Calculated properties

compound	symmetry	case	functional	calculated band gap [eV]	measured
orthorhombic PbZrO3 (lead(II) zirconate)	Pbam, orthorhombic	-	GW (G0W0@r2SCAN)	3.73	-
rhombohedral ordered In0.25Ga0.25Al0.5P	R3m, rhombohedral	-	rSCAN	1.53	-
chalcopyrite MgSiP2	I-42d	+1% uniaxial strain along [100]	DD-PBE0	1.87	unstrained MgSiP2 (chalcopyrite, I-42d): band gap = 2.34 eV (UV-vis-NIR transmittance)
TaNb3Co4P4	Pm	at 9 GPa	M11-L	0.00	-
monoclinic sodium nickel dioxide	-	-1.5% isotropic strain within the (001) plane	LDA+U	0.53	-
Ti6AlGa2N3	C2/c	-	HSE12s	0.00	-
Li7Cu	Fmmm	-	HSE12	0.00	-
trigonal Sn2PdNi2	P3m1, trigonal	-	PBEsol	0.00	-